{"formula": "hexagonal close-packed Ru", "case": "-1% biaxial strain in the (0001) plane", "experiment": "unstrained Ru (hcp, P63/mmc): a = 2.71, c = 4.28 Å (298 K), density = 12.4 g/cm³ (293 K)", "xc": "PBEsol", "lattice constant a [Å]": 2.661, "lattice constant c [Å]": 4.272, "density [g/cm³]": 12.81, "mean distance to the nearest neighbour [Å]": 2.631, "shortest distance from Ru to its first shell of neighbours [Å]": 2.631, "longest distance from Ru to its first shell of neighbours [Å]": 2.661}
{"formula": "tetragonal La₂RuFeSi₂", "sg": "P4̄m2", "xc": "PET-OMat-S (machine-learned potential)", "formation energy [eV per atom]": -0.66}
{"formula": "Ag3Cu3Sn2", "sg": "Pm", "case": "+3% uniaxial strain along [100]", "xc": "PW91", "remark": "doubtful: the k-mesh, or the interpolation on it, may be too coarse", "density of states within about 0.2 eV of the Fermi level [states/eV per atom]": 0.277}
{"formula": "gray Se", "experiment": "highest zone-centre phonon = 237 cm⁻¹ (Raman-active A1 mode)", "xc": "LDA", "remark": "doubtful: it relaxed to a cell whose proportions differ from the given one's by over 8%; without LO-TO splitting", "highest zone-center phonon [cm⁻¹]": 198}
{"formula": "tetragonal ordered Zn₀.₅Hg₀.₅I₂", "sg": "P4̄m2", "case": "-1.6% uniaxial strain along [100]", "xc": "LDA", "energy relative to the unstrained cell [meV/atom]": 0.986, "uniaxial stress, positive in tension [GPa]": -0.566}
{"formula": "tetragonal Cs₂SnGeBr₆", "sg": "P4/m", "case": "+2.4% biaxial strain in the (100) plane", "xc": "SevenNet-l3i5 (machine-learned potential)", "energy relative to the unstrained cell [meV/atom]": 4.578, "mean in-plane stress, positive in tension [GPa]": 0.766}
{"formula": "monoclinic CaCrGeO₅", "sg": "C2/c", "xc": "PBE+U", "formation energy [eV per atom]": -2.49}
{"formula": "orthorhombic Co₂Ga", "sg": "Cmmm", "xc": "PBEsol", "density of states within about 0.4 eV of the Fermi level [states/eV per atom]": 1.298, "largest spin moment on one atom [μB]": 0.712}
{"formula": "orthorhombic KNiVF₆", "sg": "Imma", "xc": "PBE+U", "magnetic moment [μB per atom]": 0.00}
{"formula": "tetragonal K₂TaBiO₆", "sg": "P4/mmm", "xc": "PBEsol", "remark": "doubtful", "density of states within about 0.2 eV of the Fermi level [states/eV per atom]": 0.150}
{"formula": "TaVSe5", "sg": "I4mm", "case": "at 3 GPa", "xc": "LDA", "density of states within about 0.2 eV of the Fermi level [states/eV per atom]": 0.629}
{"formula": "ZrTi2N3", "sg": "Immm", "xc": "r2SCAN", "density of states within about 0.2 eV of the Fermi level [states/eV per atom]": 0.412}